First-principles data

Formula & Symmetry & Case & experimental value & Method & Remark & Result \\
\hline
HfNb2Mo3 & P4/mmm & Ta substituting for Nb, 1 in 8 & - & r2SCAN & - & a-axis lattice constant 3.236 Å; unit-cell parameter c 9.823 Å; ⟨d⟩ from the doped site to its 8 NNs 2.786 Å; relative variation of the volume per atom -0.007 % \\
V3B4 & Immm & (010) surface, 6.0 Å film & - & PBEsol & - & net magnetic moment μ 0.2 μB per atom \\
kusachiite (copper bismuthate) & - & zinc on the bismuth site, 1 in every 8 substituted & undoped Bi2CuO4 (JCPDS 84-1969 phase, P4/ncc): band gap = 1.72 eV (powder, UV-vis diffuse reflectance) & BEEF-vdW & not the ground state; doubtful: the moment doesn't fit the electron count, so bands are partly filled on this k-mesh & calculated largest spacing between adjacent energy levels near the Fermi level 0.899 eV; calculated E_LUMO − E_HOMO 0.000 eV \\
(11-20)-oriented trigonal SnHgS surface & P3m1, #156 & 7.9 Å thin film & - & PBEsol & - & calculated direct gap Eg,dir 0.651 eV \\
(110)-oriented tetragonal MnNb4Ta3 surface & P4/mmm, #123 & 9.1 Å thin film & - & r2SCAN & - & calculated VBM–CBM gap 0.0 eV \\
tetragonal Zr3GeO8 & I-42m, #121 & magnesium on the germanium site, 1 in every 4 substituted & - & r2SCAN & - & total magnetic moment per cell 2 μ_B; largest local spin magnetic moment μ_spin 0.110 μ_B \\
ZrCu2Ga & Fm-3m & (110) surface, 6.5 Å film & - & PBEsol & - & electronic DOS in a window of about ±0.2 eV centered on the Fermi energy 0.610 states/eV per atom \\
monoclinic ZrHf2S4Se2 & Cm, #8 & - & - & LDA & doubtful & electron effective mass m* 0.51 m0 \\
tetragonal AlInSc6N8 & P-42m, #111 & neutral scandium vacancy (site 3 of 3), 32-atom host supercell, chemical potentials taken from the elemental phases & - & HSE06 & doubtful: it includes the strain energy of another functional's geometry & E_form 11.7 eV \\
monoclinic Cd2MgSTeSe & C2/c, #15 & - & - & PBEsol+D3(BJ) & doubtful: it includes the strain energy of another functional's geometry & ΔHf -0.6 eV per atom \\
monoclinic InPt5 & C2/m, #12 & - & - & r2SCAN & - & shortest interatomic distance 2.800 Å \\
(010)-oriented monoclinic ZnTlLiSe2 surface & C2/m, #12 & 6.2 Å thin film & - & LDA & doubtful: it includes the strain energy of another functional's geometry & specific surface energy 0.5 J/m^2 \\
beta-lithium hexafluorovanadate(III) & - & neutral fluorine vacancy (site 1 of 9), 60-atom supercell & - & PBEsol & - & total magnetic moment per cell 13 μ_B; largest local spin magnetic moment μ_spin 1.756 μ_B \\
monoclinic InPdPt & C2/m, #12 & neutral platinum-on-palladium antisite defect, 36-atom host supercell, chemical potentials taken from the elemental phases & - & PBEsol & - & E_form 0.2 eV \\
triclinic MnRbO2 & P-1, #2 & - & - & LDA+U & not the ground state & largest local spin magnetic moment μ_spin 3.778 μ_B \\
RbAuSeS2 & C2/c & (100) surface, 9.1 Å film & - & r2SCAN & doubtful: the cells may differ in a second way, such as a distortion that only some of them made, so their differences needn't come from the stated change & EA 3.2 eV \\
(100)-oriented monoclinic Zn3Ag2Au6 surface & C2/m, #12 & 13.9 Å thin film & - & SG4 & - & calculated VBM–CBM gap 0.0 eV \\
monoclinic Pt2SnHfSe8 & P2/m, #10 & iron on the platinum site (site 2 of 2), 1 in every 4 substituted & - & r²SCAN+rVV10 & - & total magnetic moment per cell 2.074 μ_B; largest local spin magnetic moment μ_spin 2.491 μ_B \\
monoclinic TiMnNa2S4 & P2/m, #10 & - & - & r2SCAN & - & a-axis lattice constant 6.413 Å; b 3.599 Å; unit-cell parameter c 6.842 Å \\
(110)-oriented cubic ZnAuPdMg surface & F-43m, #216 & 8.8 Å thin film & - & PBEsol & - & specific surface energy 1.1 J/m^2 \\
Ti6Ru5Ir & Immm & (001) surface, 19.4 Å film & - & HSE06 & - & calculated VBM–CBM gap 0.0 eV \\
MnCo5 & P4/mmm & - & - & MEAM (force field) & without LO-TO splitting & maximum zone-center phonon frequency (no LO-TO splitting) 242 cm⁻¹ \\
monoclinic Al2Ga5As5Sb2 & Cm, #8 & neutral antimony vacancy (next to 4 Ga), 42-atom supercell & - & LDA & - & calculated E_LUMO − E_HOMO 0.000 eV \\
(110)-oriented cubic AuSrP surface & P213, #198 & 9.3 Å thin film & - & r2SCAN & - & EA 1.8 eV \\